{"compound": "β-GaN", "method": "HSE06@PBE", "calculated smallest direct gap [eV]": 3.010, "experimental value": "band gap = 3.28 eV (zincblende, 0 K)"}
{"compound": "AuGaPAs", "space_group": "P3m1", "method": "PBEsol", "density of states within about 0.2 eV of the Fermi level [states/eV per atom]": 0.497, "mean Fermi velocity [10⁵ m/s]": 5.905}
{"compound": "B2 CsBr", "method": "PBEsol", "calculated band gap [eV]": 4.42, "experimental value": "band gap = 7.3 eV"}
{"compound": "CdAu3", "space_group": "Pm-3m", "method": "PBEsol", "density [g/cm³]": 16.70, "mean distance to the nearest neighbour [Å]": 2.913, "lattice constant a [Å]": 4.120, "mean distance from the Cd site to its 12 nearest neighbours [Å]": 2.913}
{"compound": "PbNb2O6", "space_group": "P-31m", "method": "r2SCAN", "remark": "doubtful: it includes the strain energy of another functional's geometry", "energy of formation [eV/atom]": -2.49}
{"compound": "Mo2SiP", "space_group": "P-6m2", "method": "PBEsol", "resistivity times mean free path, ρλ (mean over directions) [10⁻¹⁶ Ω m²]": 13.09, "resistivity times mean free path, ρλ (in the basal plane) [10⁻¹⁶ Ω m²]": 12.86, "resistivity times mean free path, ρλ (along c) [10⁻¹⁶ Ω m²]": 13.56, "Poisson's ratio (Hill average)": 0.256, "longitudinal speed of sound in a polycrystal [km/s]": 7.412, "transverse speed of sound in a polycrystal [km/s]": 4.245}
{"compound": "K", "space_group": "Fm-3m", "method": "PET-OMAD-S (machine-learned potential)", "volume [Å³/atom]": 71.1, "experimental value": "K (Im-3m): volume = 72.23 Å³/atom (78 K, diffraction)"}
{"compound": "xenotime YPO4", "space_group": "I4_1/amd", "method": "PBEsol", "shear modulus (Hill average) [GPa]": 63.94, "Young's modulus (Hill average) [GPa]": 167.5, "elastic constant C11 [GPa]": 271.3, "elastic constant C12 [GPa]": 31.28, "elastic constant C13 [GPa]": 97.68, "elastic constant C33 [GPa]": 364.2}
{"compound": "double perovskite Cs2NaYCl6", "method": "LDA", "remark": "doubtful", "hole mass (harmonic mean over directions) [m_e]": 1.505}
{"compound": "hexagonal MoP", "system": "+0.75% [1-100] uniaxial strain", "method": "PET-OMAD-S (machine-learned potential)", "volume [Å³/atom]": 14.1, "experimental value": "unstrained MoP (P-6m2): volume = 14.35 Å³/atom (diffraction)"}
{"compound": "VCoSi", "space_group": "F-43m", "method": "PET-OMat-S (machine-learned potential)", "shear modulus (Hill average) [GPa]": 95.72, "Young's modulus (Hill average) [GPa]": 245.9, "elastic constant C11 [GPa]": 315.0, "elastic constant C12 [GPa]": 128.0, "elastic constant C44 [GPa]": 97.23, "Poisson's ratio (Hill average)": 0.285}
{"compound": "ScAlN2", "space_group": "P3m1", "method": "PBEsol", "remark": "doubtful", "mean electron mass [m_e]": 0.80}
{"compound": "NbWCo6", "space_group": "P-6m2", "method": "r2SCAN", "energy of formation [eV/atom]": 0.04}
{"compound": "hawleyite (CdS)", "system": "(111) plane strained biaxially by -1%", "method": "MACE-MPA-0 (machine-learned potential)", "energy relative to the unstrained cell [meV/atom]": 1.458, "mean in-plane stress, positive in tension [GPa]": -0.892}
{"compound": "AlN", "system": "+2% equibiaxial strain in (0001), other strain components zero", "method": "HSE06", "calculated smallest direct gap [eV]": 5.012, "experimental value": "unstrained AlN (hexagonal, P63mc): band gap = 6.0 eV"}
{"compound": "γ-LiBO2", "system": "(001) plane strained biaxially by +1.5%", "method": "PW91", "volume [Å³/atom]": 7.4, "experimental value": "unstrained LiBO2 (P21/c): volume = 9.26 Å³/atom (diffraction)"}